Simulation summary

Co4PdSc5 (P4/mmm, no. 123), -1% biaxial strain in the (001) plane by N12 (remark: doubtful) → strain energy 2.107 meV/atom
rutile WO2 (P42/mnm) by MACE-MPA-0 (machine-learned potential) (remark: doubtful: it includes the strain energy of another functional's geometry) → ΔE relative to R3m -555.3 meV/atom
GaNb2O8Sc (P-1, no. 2), +1.5% biaxial strain in the (010) plane by r2SCAN → distance from Ga to its farthest first-shell neighbor 2.119 angstrom, (010) out-of-plane strain -1.458 %
CdNi8 (I4/mmm, no. 139) by MACE-MPA-0 (machine-learned potential) → C44 108.3 GPa, Poisson's ratio (Voigt–Reuss–Hill average) 0.312, longitudinal wave velocity of the polycrystalline aggregate 5.451 km s⁻¹, polycrystalline transverse sound velocity 2.847 km s⁻¹, Debye temperature from elastic wave velocities 416.2 K
AlFeRu2 (Fm-3m, no. 225), spins parallel by PBEsol → net magnetic moment μ 0.77 Bohr magnetons per atom
O4PbSnSr (Cmcm, no. 63) by r2SCAN → cell volume per atom 15.1 Å^3/atom
Ag2SiSnTe4 (C2, no. 5) by HSE06 → calculated VBM–CBM gap 0.51 eV
Pb5S6Sn (P2/m, no. 10), at 4.5 GPa by HSE06 → calculated Eg (direct) 0.164 eV
C4HfW2Zr (P2/m, no. 10) by AM05 → D(E) averaged from about 0.2 eV below to about 0.2 eV above EF 0.280 states/eV per atom
Mn3Si (trimanganese silicide) (Pm-3n, no. 223), at 8 GPa by PBEsol+SOC → D(E) averaged from about 0.2 eV below to about 0.2 eV above EF 1.389 states/eV per atom, largest single-site spin moment (m_max) 0.486 μB, maximum absolute m_orb over all atomic sites 0.008 μB; vs measured: Mn3Si (Fm-3m): ordered moment 1.72 μB (for Mn, the larger of two Mn sites' moments, at a low temperature, by neutron diffraction, on a single crystal)
CuGe2YZn (I4mm, no. 107) by PET-OMat-S (machine-learned potential) (remark: without LO-TO splitting) → highest optical phonon frequency at Γ 251 cm-1
Pb4CdS2Se3 (R3m), at 4 GPa by HSE06 → calculated Eg (direct) 0.750 eV